Calculated properties

## Rb₄Br₃I in Cmmm
LC-ωPBE results
theoretical band gap: 9.88 eV

## CaZn₂P₂ in P-3m1, ε_biax = -1.5% in the (0001) plane
PBEsol results
lowest optical phonon at the zone centre (negative if imaginary): 90.39 cm⁻¹
mean lattice thermal conductivity at 300 K: 7.414 W/(m K)
lattice thermal conductivity across the c axis at 300 K: 8.515 W/(m K)
mean lattice thermal conductivity at 300 K with a single isotope of each element: 7.656 W/(m K)
experimental value: unstrained CaZn2P2 (P-3m1): thermal conductivity 3.3 W/(m K) (295 K, experimental lattice thermal conductivity)